DFT results

Task: estimate the r2SCAN50 result for orthorhombic ordered ZnS₀.₂₅Se₀.₂₅Te₀.₅ in #38.
Answer: cell volume per atom 24.5 Å^3/atom

Task: estimate the HSE03 result for ZrGe in Pnma.
Answer: cell volume per atom 18.7 Å^3/atom

Q: What does GW (G0W0 from HSE06) give for tetragonal Cu₂Sc₂Ba₃O₅S₂ in #139 ([001] axis strained by -2.25%, remaining dimensions unchanged)?
A: The calculated band gap Eg is 3.26 eV.
When unstrained Cu2Sc2Ba3O5S2 (I4/mmm) is measured, the band gap is 3.24 eV (powder, diffuse reflectance).

Q: What does r2SCAN give for monoclinic HgAg₂GeTe₂Se₂ in #5?
A: The formation enthalpy is -0.18 eV atom⁻¹.

Q: What does r2SCAN+SOC give for orthorhombic GaTi₃C in #63 (uniaxially strained by -0.8% along [001])?
A: The calculated band gap Eg is 0.00 eV.

Q: What does DSH give for ScIn2GaN4 in Pmm2?
A: The calculated minimum direct energy gap is 1.693 eV.

Task: estimate the LDA result for monoclinic ordered Cd₀.₅Hg₀.₅Se₀.₇₅Te₀.₂₅ in #6.
Answer: bulk modulus B 53 GPa

Task: estimate the PBEsol result for monoclinic V₄CN in #12.
Answer: room-temperature resistivity 17.5 μΩ·cm

Task: estimate the AM05 result for trigonal RuFeCaBa₃O₉ in #156 (remark: doubtful: it includes the strain energy of another functional's geometry).
Answer: formation enthalpy -2.29 eV atom⁻¹

Q: What does HSE06 give for hexagonal Cu₂Pt₃Ba in #191?
A: The bulk modulus B is 129 GPa.

Q: What does HSE06 give for tetragonal TaHf₂CN₂ in #107 (in the Hf₂ZrCN₂ lattice)?
A: The calculated band gap Eg is 0.00 eV.

Q: What does PET-MAD-S 1.6 (machine-learned potential) give for tetragonal ordered HgS₀.₇₅Se₀.₂₅ in #139 (in the Cd₄S₃Se lattice) (remark: without LO-TO splitting)?
A: The highest optical phonon frequency at Γ is 263 cm^-1.